formula	symmetry	case	functional	remark	volume [Å³/atom]	measured
SrCa2Se3	P-3m1	-	DFT-PBEsol	-	26.8	-
CaBa3Se4	P4/mmm, No. 123	-3% uniaxial strain along [110]	PET-OMat-S (machine-learned potential)	-	34.3	-
ZrN	P-62m, No. 189	-1.2% biaxial strain in the (0001) plane	DFT-r2SCAN	-	13.0	unstrained ZrN (Fm-3m): volume = 11.99 Å³/atom (diffraction)
AlAsSiS	P3m1, No. 156	-	r²SCAN+rVV10	-	22.6	-
NbIr2Al	Fm-3m	-	DFT (LDA)	-	14.8	-
SnC5Si2	I-4, No. 82	-	DFT-PBEsol	-	10.2	-
Al5Ir	I4/mcm, No. 140	-	SevenNet-l3i5 (machine-learned potential)	-	16.7	-
In2Lu2S	R-3m, No. 166	-	DFT-r2SCAN	-	24.5	-
Au5In	R32	-	PET-MAD-S 1.6 (machine-learned potential)	-	18.4	-
D022 Al3Nb	-	-	DFT-PBEsol	-	15.7	-
TiGeSi	Fdd2	-	GAM	-	13.7	-
SiRu2O6	P-31m	-	DFT-HSE06	doubtful	9.2	-
Pt2Pd3	I4/mmm	+0.5% biaxial strain in the (110) plane	EAM (force field)	-	14.8	-
IrSrNaH6	F-43m, No. 216	-	DFT-PBEsol	-	11.2	-
In2RbIBr2	I4/mmm, No. 139	-	DFT-PBEsol	-	39.0	-
Ge3Si6C	Cm	+1.5% uniaxial strain along [001]	DFT-PBEsol	-	18.9	-
HgZn2Se3	I2_12_12_1, No. 24	-	r²SCAN+SOC	-	22.3	-
CaCuGeSi2	I4mm	-	optB88-vdW	-	18.1	-
PtSnS2TeSe	C2/m, No. 12	-	r²SCAN+D3(BJ)	-	24.1	-
Au3In2Sb5	R3m, No. 160	-	DFT-r2SCAN	-	31.3	-
In2YCsBr6	R3, No. 146	-	HISS	-	42.0	-
Cu2O	Fm-3m	-	optB88-vdW	-	11.4	Cu2O (Pn-3m): volume = 12.97 Å³/atom (diffraction)
TaCu3	P4/mmm	-	PET-OMat-S (machine-learned potential)	doubtful	13.9	-
GaInBP3	Imm2, No. 44	-	DFT (LDA)	-	18.0	-
Sn3Rh3Zr3Li2Na	Imm2, No. 44	at 3 GPa	PET-MAD-S 1.6+D3(BJ) (machine-learned potential)	-	16.6	-
SnBa2Ge	Amm2, No. 38	-	DFT-HSE06	-	36.6	-
AlPtW6	Pm-3, No. 200	-	DFT-HSE06	-	15.4	-
LuYSi2O7	C2, No. 5	-	SevenNet-l3i5 (machine-learned potential)	-	13.0	-
SnRh2Ti	Fmmm, No. 69	-	PET-MAD-S 1.6 (machine-learned potential)	-	15.6	-
CdPtW	P4/nmm, No. 129	-	MACE-MPA-0 (machine-learned potential)	-	17.1	-
SnScAl2	P4/mmm, No. 123	-	DFT (LDA)	-	18.4	-
InAg2Ca	P4/mmm, No. 123	-	GAM	-	24.5	-